Simulation summary

At the BEEF-vdW level, TlPbBr3 in R3c shows a mean atomic volume of 41.3 Å³/atom.

In the lab, unstrained V2O5 (Pmmn) shows a volume of 12.91 Å³/atom (diffraction). At the r2SCAN level, orthorhombic vanadium pentoxide in Pmmn, orthorhombic ((100) biaxial strain, ε = -1.5%) shows a mean atomic volume of 12.5 Å³/atom.

At the PET-OMat-S (machine-learned potential) level, ordered Mg0.5Zn0.5O in P4/mmm, tetragonal shows a mean atomic volume of 9.9 Å³/atom.

At the PBEsol level, In2SMoO8 in Cmmm shows a mean atomic volume of 11.1 Å³/atom.

At the PBEsol level, InGa3BAs5 in R3m, rhombohedral shows a mean atomic volume of 21.9 Å³/atom.

According to PBEsol, CuPd2In3 in P4/mmm, tetragonal has a mean atomic volume of 16.9 Å³/atom.

Measurements on unstrained NiMn (Pm-3m) find a volume of 13.23 Å³/atom (diffraction). At the rMS-RPBEl level, B2 NiMn (uniaxial [001] strain of +1.5%) shows a mean atomic volume of 12.4 Å³/atom.

At the SG4 level, MoS3 (molybdenum trisulfide) in P6_3, hexagonal shows a mean atomic volume of 19.8 Å³/atom.

At the PBEsol level, ZrV2O in Cmmm, orthorhombic shows a mean atomic volume of 13.0 Å³/atom.

At the r2SCAN level, PtSiS in Pca21 (at 5 GPa) shows a mean atomic volume of 15.9 Å³/atom.

According to PET-OMat-S (machine-learned potential), B2NP in P-4m2, tetragonal (uniaxial [001] strain of -1%) has a mean atomic volume of 8.7 Å³/atom.

At the HSE06 level, TaTiMo2P4 in Pmm2, orthorhombic shows a mean atomic volume of 14.7 Å³/atom.

At the HSE06 level, Mg2Mn2S3Te in Pm shows a mean atomic volume of 22.0 Å³/atom.

At the PBEsol level, CsRbLa2O4 in P-6m2, hexagonal ((0001) biaxial strain, ε = -1.5%) shows a mean atomic volume of 19.5 Å³/atom.

At the LDA level, CuAg2Sn in I4/mmm, tetragonal shows a mean atomic volume of 16.2 Å³/atom.

According to r2SCAN+rVV10, NbVPt2 in P4/mmm, tetragonal has a mean atomic volume of 15.0 Å³/atom.